| Compound | Space group | Case | Functional | Volume per atom [A^3/atom] | observed |
|---|---|---|---|---|---|
| AlAsO4 | C222_1, orthorhombic | -3% biaxial strain in the (001) plane | GGA-PBEsol | 14.6 | unstrained AlAsO4 (P3121): volume = 13.68 Å³/atom (diffraction) |